Calculated properties

compound & symmetry & functional & volume [Å3/atom] & experimental value \\
\hline
CeRh3B2 & P6/mmm & r2SCAN & 13 & volume 13.46 Å³/atom (diffraction) \\